At the r2SCAN+rVV10 level, rock-salt ScS (space group Fm-3m) shows a cell volume per atom of 17.5 Å³/atom. Experimentally, ScS (Fm-3m) has a volume of 17.23 Å³/atom (diffraction).
According to GGA-PBEsol, Fe2Sr3B4C4AsP (space group Aea2) has a cell volume per atom of 13.3 Å³/atom.
According to HSE06 hybrid DFT, NaZnAsO4 (space group P63) has a cell volume per atom of 14.1 Å³/atom.
According to r2SCAN+rVV10, Y2Te2S (space group Cmcm) has a cell volume per atom of 28.3 Å³/atom.